First-principles data

PET-OMAD-S (machine-learned potential) predicts that BaAl2Te4 (space group I422, No. 97) has a volume of 34 Å³ per atom. Measurements on BaAl2Te4 (P4/nbm) find a volume of 34.77 Å³/atom (diffraction).

GGA-PBEsol gives Sr2Zn3Al (space group P-6m2, No. 187) a volume of 24 Å³ per atom.

r²SCAN predicts that Rb2Sc2F4Br3Cl (space group I4mm) has a volume of 25 Å³ per atom.

WC predicts that LiHg2BSe4 (space group I-4, No. 82) (biaxially strained by +3% in the (001) plane) has a volume of 23 Å³ per atom.

rVV10 gives ZrSnS2Se2 (space group Cm, No. 8) a volume of 25 Å³ per atom.

MS1 gives IrPtGe (space group F-43m, No. 216) a volume of 16 Å³ per atom.

r²SCAN predicts that Zn2SeTe (space group P-4m2) has a volume of 26 Å³ per atom.

PET-OMat-S+D3(BJ) (machine-learned potential) gives BaTiNb2O8 (space group P-3m1, No. 164) (-1.5% axial strain in the [11-20] direction) a volume of 17 Å³ per atom.

GGA-PBEsol gives BaAg5 (space group F-43m) a volume of 21 Å³ per atom. Experiment gives BaAg5 (P6/mmm) a volume of 21.94 Å³/atom (diffraction).

SevenNet-l3i5+D3(BJ) (machine-learned potential) predicts that BiRhI6 (space group C2, No. 5) has a volume of 37 Å³ per atom.

r2SCAN+D3(BJ)-ATM predicts that ZrSnSSe3 (space group P3m1, No. 156) has a volume of 25 Å³ per atom.

SCAN+rVV10 predicts that La4Se5S (space group P-1, No. 2) has a volume of 33 Å³ per atom.

GGA-PBEsol gives TiO2-II (space group Pbcn, No. 60) (+1.2% axial strain in the [010] direction) a volume of 10 Å³ per atom. In experiments on unstrained TiO2 (P42/mnm), the volume is 10.40 Å³/atom (diffraction).

MACE-MPA-0 (machine-learned potential) predicts that A15 Cr3Pt has a volume of 13 Å³ per atom. Experiment gives it a volume of 13.03 Å³/atom (diffraction).

PET-OMat-S (machine-learned potential) gives Co2NiSi3 (space group C2/m, No. 12) a volume of 11 Å³ per atom.

rev-vdW-DF2 predicts that AlLaRu2Ge2 (space group P4mm) has a volume of 20 Å³ per atom.

LDA predicts that Hf2Mn3Ga (space group R-3m, No. 166) (biaxially strained by +0.5% in the (0001) plane) has a volume of 14 Å³ per atom.

r²SCAN gives Al5Sb3As2 (space group Cm) (+0.75% biaxial strain in the (001) plane) a volume of 27 Å³ per atom.

LDA predicts that 4H-Ag (space group P63/mmc) (-2.4% uniaxial strain along [11-20]) has a volume of 16 Å³ per atom. Experimentally, unstrained Ag (P63/mmc) has a volume of 18.04 Å³/atom (diffraction).

LDA predicts that LaSbO4 (space group Cmmm, No. 65) has a volume of 14 Å³ per atom.

SevenNet-l3i5 (machine-learned potential) predicts that TaZrTi2N4 (space group Pmm2) has a volume of 11 Å³ per atom.

LDA predicts that NaHS (space group I4/m) (+1.2% biaxial strain in the (001) plane) has a volume of 16 Å³ per atom.

HISS predicts that ZnCdGeSiAs4 (space group I-4, No. 82) has a volume of 23 Å³ per atom.

r²SCAN predicts that TaPt (space group P4/mmm) has a volume of 16 Å³ per atom.